* trigonal ordered In₀.₅Ga₀.₅S₀.₂₅Se₀.₇₅ (P3m1, #156): PET-OMat-S+D3(BJ) (machine-learned potential) average volume per atom 26.1 Å3/atom
* delafossite AuAlO₂ (R3̄m, #166), at p = 6 GPa: PBE+D3 average volume per atom 10.6 Å3/atom
* hexagonal LiZn₂ (P6/mmm, #191): PET-OMat-S (machine-learned potential) average volume per atom 15.4 Å3/atom
* tetragonal barium iron niobate (Ba₂FeNbO₆) (P4/mmm, #123): PBEsol average volume per atom 13.2 Å3/atom
* tetragonal La₂CoAlO₆ (P4/mmm, #123): PBE average volume per atom 11.2 Å3/atom
* CuPt-ordered In₀.₅Ga₀.₅P (R3m, #160), +3% (0001) biaxial strain: PBE+D3(BJ) average volume per atom 24.0 Å3/atom
* cubic iron (Fe) (Fm3̄m, #225): PBEsol (remark: doubtful) average volume per atom 10.0 Å3/atom; vs measured: volume = 11.58 Å³/atom (diffraction)
* low quartz (silica), at p = 1.5 GPa: LDA average volume per atom 11.8 Å3/atom; vs measured: SiO2 (P3221) at ambient pressure: volume = 12.55 Å³/atom (diffraction)
* monoclinic Au₃Fe (C2/m, #12): EAM (force field) average volume per atom 15.5 Å3/atom
* LuF3 (P-3m1), at 12 GPa: PBE+D3 average volume per atom 12.7 Å3/atom
* Cd2ZnS2Se (P3m1), +3.6% uniaxial strain along [11-20]: Stillinger-Weber (force field) average volume per atom 24.6 Å3/atom
* Sr2ZnWO6 (Fm-3m): r2SCAN+rVV10 average volume per atom 12.5 Å3/atom; vs measured: volume = 12.59 Å³/atom (diffraction)